[PBE+D3(BJ)] TiSnSe4 in P3m1, +2% biaxial strain in the (0001) plane: mean atomic volume = 23.9 A^3/atom
[DFT (PBE)] simple cubic Sn: mean atomic volume = 29.5 A^3/atom [measured: Sn (I41/amd): volume = 27.06 Å³/atom (298 K, diffraction)]
[PET-OMAD-S (machine-learned potential)] Nb3TaC2N2 in Pmm2, No. 25, +0.5% biaxial strain in the (001) plane: mean atomic volume = 11.0 A^3/atom
[PBE+U] K3Na3NiO4 in P63mc: mean atomic volume = 16.8 A^3/atom
[DFT (PBEsol)] Sb2PCl in P3m1, No. 156, at 3 GPa: mean atomic volume = 23.2 A^3/atom
[GFN1-xTB (tight binding)] ordered Si0.5Ge0.5 in Cm, No. 8, +1% biaxial strain in the (001) plane: mean atomic volume = 23.4 A^3/atom
[GFN1-xTB (tight binding)] ordered AlP0.875As0.125 in R3m, No. 160: mean atomic volume = 21.5 A^3/atom
[DFT (PBEsol)] W3K2O9 in P-3m1, No. 164, -0.5% uniaxial strain along [11-20]: mean atomic volume = 12.5 A^3/atom
[DFT (PBEsol)] ordered PtGe0.125Si0.875 in Cm, No. 8: mean atomic volume = 15.1 A^3/atom
[MACE-MPA-0 (machine-learned potential)] ilmenite-type ZnSiO3: mean atomic volume = 9.3 A^3/atom [measured: ZnSiO3 (C2/c): volume = 11.05 Å³/atom (diffraction)]
[DFT (PBEsol)] Sn3RhLa in I4mm, No. 107: mean atomic volume = 24.4 A^3/atom
[PET-MAD-S 1.6 (machine-learned potential)] Ti5Se4 in I4/m, +1.5% biaxial strain in the (001) plane: mean atomic volume = 18.6 A^3/atom